LaYLuAlO$_6$ (space group R3, #146) (SL with (m, n) = (1, 1)) was studied in SevenNet-0 (machine-learned potential), where its E$_{form}$ equals -3.33 eV per atom.

Within DFT (PBEsol), Sn$_6$SiGe (space group P$\bar{4}$m2, #115) (SL with (m, n) = (1, 1)) is found to have an E$_{form}$ of 0.07 eV per atom.

Within DFT (r2SCAN), an atomically thin sheet of MoSSe (remark: doubtful: it includes the strain energy of another functional's geometry) is found to have an E$_{form}$ of -0.86 eV per atom.

Within DFT (r2SCAN), HfWC (space group P3m1, #156) (remark: doubtful: it includes the strain energy of another functional's geometry) is found to have an E$_{form}$ of -0.49 eV per atom.

Mg6O4SeS (space group P-3m1) (1 + 1 superlattice) was studied in SCAN (remark: doubtful: it includes the strain energy of another functional's geometry), where its E$_{form}$ equals -2.27 eV per atom.

CsNaS (space group P4/nmm) was studied in DFT (PBE), where its E$_{form}$ equals -1.08 eV per atom.

Within DFT (LDA), SnSiO$_4$ (space group F$\bar{4}$3m, #216) is found to have an E$_{form}$ of -2.03 eV per atom.

As measured, CsCdBr3 (P63/mmc) has a formation enthalpy of -743 kJ/mol (powder, 298.1 K, solution calorimetry). Within PET-MAD-S 1.6 (machine-learned potential), cubic cesium cadmium bromide is found to have an E$_{form}$ of -1.59 eV per atom.

Within MACE-MPA-0 (machine-learned potential), antiperovskite CdCNi$_3$ is found to have an E$_{form}$ of 0.03 eV per atom.

CdMg$_3$S$_4$ (space group Cm, #8) was studied in PET-MAD-S 1.6+D3(BJ) (machine-learned potential), where its E$_{form}$ equals -1.51 eV per atom.

Within DFT (PBEsol), CoPtAl$_2$ (space group P2$_1$, #4) is found to have an E$_{form}$ of -0.73 eV per atom.

When Rb2SnCl6 (Fm-3m) is measured, the formation enthalpy is -1529 kJ/mol (single crystal, 298 K). vacancy-ordered double perovskite rubidium hexachlorostannate was studied in DFT (LDA) (remark: doubtful: it includes the strain energy of another functional's geometry), where its E$_{form}$ equals -1.69 eV per atom.